Q: What does HSE06@PBE give for ReSSe [P-1]?
A: The calculated energy band gap is 1.7 eV.
When ReSSe (alloy, P-1) is measured, the optical gap is 1.39 eV (exciton peak in optical absorption).